DFT results

crystal; space group; case; functional; remark; result; experimental value
Au2NaRb3Sb2; Pm; -; DSH; -; theoretical electronic band gap 1.56 eV; -
Co2NiPd; P4/nmm; -; DFT-LDA; -; softest optical mode frequency at q = 0 (negative if unstable) 80.68 cm^-1; -
Ga2Al4N3P3; Cm; +2% biaxial strain in the (100) plane; DFT (PBEsol); -; average volume per atom 15.4 Å^3/atom; -
K2GeClBr5; I4mm; -; PET-OMat-S (machine-learned potential); -; average volume per atom 32.7 Å^3/atom; -
AsS; P63mc; -; rev-vdW-DF2; -; average volume per atom 24.4 Å^3/atom; AsS (P21/c): volume 25.15 Å³/atom (293 K, diffraction)
Cu12PtNi; P-1; -; DFT (r2SCAN); -; "a-axis length 4.406 angstrom; lattice parameter b 5.137 angstrom; c-axis lattice parameter 8.003 angstrom; crystallographic density D_x 10.32 g/cm³; ⟨d_NN⟩ 2.514 angstrom"; -
CuAuPt4Co2; P4mm; -; hybrid DFT (HSE06); -; theoretical electronic band gap 0.00 eV; -
C26H12F6N2S4; P-1; -; HSE06+D3(BJ); -; electron effective mass m* 7.16 m_0; -
OsCl4; Cmmm; -; PBE0; -; maximum site-projected spin moment 1.474 Bohr magnetons; -
La5Cd2Sn; I4/mcm; -2.4% biaxial strain in the (001) plane; DFT (r2SCAN); -; average volume per atom 31.8 Å^3/atom; -
GeHf2C2Sn; I-4m2; -; PET-MAD-S 1.6 (machine-learned potential); doubtful: it relaxed to a cell whose proportions differ from the given one's by over 8%; softest optical mode frequency at q = 0 (negative if unstable) 25.51 cm^-1; -
ordered NiTe0.5Se1.5; C2/m; -; r2SCAN+D3(BJ); -; average volume per atom 18.9 Å^3/atom; -
Sb2O3; P21/m; external pressure of 8 GPa; rev-vdW-DF2; -; electron effective mass m* 0.57 m_0; -
Au2MnLi; Fm-3m; ↑↑↓↓ spin order; WC; -; maximum site-projected spin moment 3.870 Bohr magnetons; -
Nb2VCr2N5; P1; P1 configuration; DFT (r2SCAN); doubtful: the cells may be in different spin or electronic states, so their differences needn't come from the stated change; magnetic moment 0.50 μ_B/atom; -
ZrW2S5Te; Cm; -; HSE06+D3; -; theoretical electronic band gap 0.75 eV; -
NiCoMn6; P-6m2; -; rev-vdW-DF2; doubtful: it includes the strain energy of another functional's geometry; formation energy per atom -0.02 eV/atom; -
Zr3Se5Te; R3; -1.5% (0001) biaxial strain; rev-vdW-DF2; -; average volume per atom 25.5 Å^3/atom; -
YMn2Co2; I4/mmm; +0.5% biaxial strain in the (110) plane; DFT (r2SCAN); doubtful; magnetic moment 0.00 μ_B/atom; -
PdIr4Sc5; P4/mmm; -; BEEF-vdW; doubtful: it includes the strain energy of another functional's geometry; formation energy per atom -1.02 eV/atom; -
CuMgRbTe2; I-4m2; uniaxially strained by +1% along [110]; SCAN; -; theoretical electronic band gap 1.92 eV; -
Ge7C; P-43m; -; DFT (r2SCAN); -; bulk modulus K 85 GPa; -
Rb2TeSeS4; P1; uniaxially strained by -1.2% along [001]; DFT (PBEsol); doubtful; hole effective mass (harmonic mean over directions) 1.222 m_0; -
Hf2Ti3W2N7; R3m; -; PET-OMat-S (machine-learned potential); -; bulk modulus K 286 GPa; -